DFT results

GLLB-SC gives GeSi7 (Cm) (-2.4% biaxial strain in the (001) plane) a calculated smallest direct gap of 1.237 eV.
HISS gives Pb3CdS2Se2 (#160) a calculated smallest direct gap of 1.162 eV.
Stillinger-Weber (force field) predicts that Cd3Hg2Zn3S8 (#156) (under 1.5 GPa) has a volume of 22 Å³/atom.
DFT (r2SCAN) predicts that rock-salt ZrN (#225) (-2.4% equibiaxial strain in (111)) has a density of states within about 0.2 eV of the Fermi level of 0.309 states/eV per atom, a mean Fermi velocity of 10.34 10⁵ m/s and a mean in-plane stress, positive in tension of -11.47 GPa.
PET-OMat-S (machine-learned potential) predicts that MoNiSn (#194) (remark: without LO-TO splitting) has a top optical phonon of 224 cm-1.
MACE-MPA-0 (machine-learned potential) gives InGa5B2P8 (#160) a volume of 19 Å³/atom.
hybrid DFT (HSE06) gives Sr2AlAsO6 (#225) a calculated smallest direct gap of 3.444 eV, a shear modulus (Hill average) of 131.9 GPa, a Young's modulus (Hill average) of 320.7 GPa, a Poisson's ratio (Hill average) of 0.216, a longitudinal speed of sound in a polycrystal of 7.913 km/s and a transverse speed of sound in a polycrystal of 4.764 km/s.
PET-OMAD-S (machine-learned potential) gives Hf3ZrIr4As4 (P-43m) a volume of 19 Å³/atom.
hybrid DFT (HSE06) predicts that KAuI2 (P63/mmc) has a calculated band gap of 4.1 eV.
GW (G0W0@r²SCAN) predicts that Ba5SrO2S4 (#12) has a calculated band gap of 3.5 eV.
DFT (r2SCAN) predicts that BaCd2 (Fd-3m) has an electron-phonon coupling constant λ of 1.380 and an electrons' mean free path at 300 K of 1.583 nm.
hybrid DFT (HSE06) gives InTaO4 (Cmmm) (+3% biaxial strain in the (001) plane) a lattice constant a of 6.950 Å, a lattice constant b of 7.208 Å, a lattice constant c of 3.091 Å, a density of 7.716 g/cm³, a mean distance to the nearest neighbour of 2.024 Å and a shortest distance from In to its first shell of neighbours of 2.138 Å.
HISS gives chalcopyrite AgInTe2 (under 1 GPa) (remark: without LO-TO splitting) a top optical phonon of 178 cm-1. Experimentally, AgInTe2 (I-42d) at ambient pressure has a highest zone-centre phonon of 168 cm⁻¹ (far-infrared reflectivity).
hybrid DFT (HSE06) gives K2ZnGeCl6 (#146) (+1.5% equibiaxial strain in (10-10)) a calculated smallest direct gap of 4.914 eV, an energy relative to the unstrained cell of 0.503 meV/atom and a mean in-plane stress, positive in tension of 0.152 GPa.
GFN1-xTB (tight binding) gives B3N2P (#119) an elastic constant C33 of 535.2 GPa, an elastic constant C44 of 264.1 GPa, a Poisson's ratio (Hill average) of 0.173, a Vickers hardness (empirical estimate) of 34.92 GPa, a longitudinal speed of sound in a polycrystal of 13.43 km/s and a transverse speed of sound in a polycrystal of 8.442 km/s.
PET-OMat-S (machine-learned potential) gives TaTi3CN3 (#99) a lowest optical phonon at the zone centre (negative if imaginary) of 128.2 cm⁻¹.